1. monoclinic Ir₂O₂F₃ (No. 15): r2SCAN a-axis lattice constant 12.51 Å, b-axis lattice constant 4.668 Å, c-axis lattice parameter 5.499 Å, crystallographic density D_x 9.921 g/cm3, mean NN distance 1.981 Å, conventional-cell β 99.36 deg
2. triclinic Cd₂Ba₂SeS₃O₁₆ (No. 1): r2SCAN (remark: doubtful) hole effective mass (harmonic mean over directions) 3.528 m₀
3. KCaAs (P4/nmm), (100) surface, 12.7 Å film: LDA conduction band minimum below the vacuum level 2.87 eV
4. Ti₃Te, (111) film, about 7 Å thick, with Hf for the outermost Ti: MS1 theoretical band-gap energy 0.00 eV
5. triclinic HgPF₆Br (No. 1), sheet, 1 layer: HSE06+BSE E_b (lowest direct exciton) 2.223 eV, first bright exciton energy E_X 1.786 eV
6. orthorhombic AlPtLa (No. 62), (001) face, 11.7 Å film: r2SCAN electronic density of states near the Fermi level (within about 0.2 eV) 0.708 states/eV per atom
7. tetragonal Al₃Zn₄La₂Si (No. 115), neutral silicon-site vacancy (VSi), 40-atom cell, from the pure elements: HSE06 (remark: doubtful: it includes the strain energy of another functional's geometry) defect formation enthalpy ΔH_f 0.96 eV
8. tetragonal Sn₃IrCa (No. 107), (100) face, 9.5 Å film: r2SCAN+SOC electronic density of states near the Fermi level (within about 0.2 eV) 0.456 states/eV per atom
9. monoclinic Ti₂TeSe₆ (No. 12), sheet, 2 layers: HSE12 ionization potential (IP) 5.72 eV
10. ScGe2 (C2/c), Zr substituting for Sc, 1 in 10: HSE06 electronic density of states near the Fermi level (within about 0.4 eV) 0.305 states/eV per atom
11. monoclinic ordered HfS₁.₂Se₀.₈ (No. 12), sheet, 2 layers: HSE06+D3(BJ) theoretical band-gap energy 1.61 eV [measured: bulk HfS1.2Se0.8 (alloy, CdI2-type layered hexagonal, P-3m1): band gap 1.66 eV (300 K, optical absorption)]
12. Ba2Se3 (P-1), (010) surface, 19.6 Å film: optB88-vdW ionization potential (IP) 3.66 eV
13. orthorhombic Cu₂SrO₃ (No. 65), calcium-for-copper substitution (CaCu), 1 in 12: r2SCAN electronic density of states near the Fermi level (within about 0.4 eV) 0.301 states/eV per atom
14. tetragonal ordered CdS₀.₂Te₀.₈ (No. 119), neutral tellurium-site vacancy (VTe) (site 2 of 2), 30-atom cell, from the pure elements: GAM (remark: doubtful: it includes the strain energy of another functional's geometry) defect formation enthalpy ΔH_f 1.58 eV
15. CaCuO2 (Cmmm), (110) surface, 13.5 Å film: HSE06 electronic density of states near the Fermi level (within about 0.2 eV) 0.177 states/eV per atom
16. Cs2BiF6 (P-3m1), (10-10) surface, 5.6 Å film: PBEsol (remark: doubtful: the average over energy may be far from the value at the Fermi level itself, and can even change the other way) electronic density of states near the Fermi level (within about 0.2 eV) 0.562 states/eV per atom
17. monoclinic PtBa₆As₂ (No. 12), (010) face, 4.6 Å film: rMS-RPBEl ionization potential (IP) 2.04 eV
18. orthorhombic In₂NiY (No. 63): r2SCAN+rVV10 formation energy -0.56 eV atom⁻¹
19. Pt₅Rh₄, (110) film, about 12 Å thick ({100} on the underlying cubic axes), with Pd for the outermost Pt: PBEsol mean NN distance 2.664 Å, thickness d from the bottommost to the topmost atom 9.564 Å, distance from a substituted site to the nearest host atom in the film 2.693 Å
20. Cu₂Ti, (10-10) film, about 7 Å thick: MS1 electronic density of states near the Fermi level (within about 0.2 eV) 0.947 states/eV per atom
21. orthorhombic NiLa₂N₂ (No. 69): r2SCAN elastic-constant Debye temperature T_D 359.3 K
22. Li2ZnSi (P63/mmc), (0001) surface, 16.3 Å film: rVV10 electronic density of states near the Fermi level (within about 0.2 eV) 0.089 states/eV per atom
23. GaAl2AsSb2 (Cm), neutral Sb-on-Al antisite (next to 1 As and 3 Sb), 36-atom cell, from the pure elements: PET-MAD-S 1.6+D3(BJ) (machine-learned potential) defect formation enthalpy ΔH_f 1.85 eV
24. monoclinic GaZnMg₆ (No. 12): HSE06 electronic density of states near the Fermi level (within about 0.4 eV) 0.339 states/eV per atom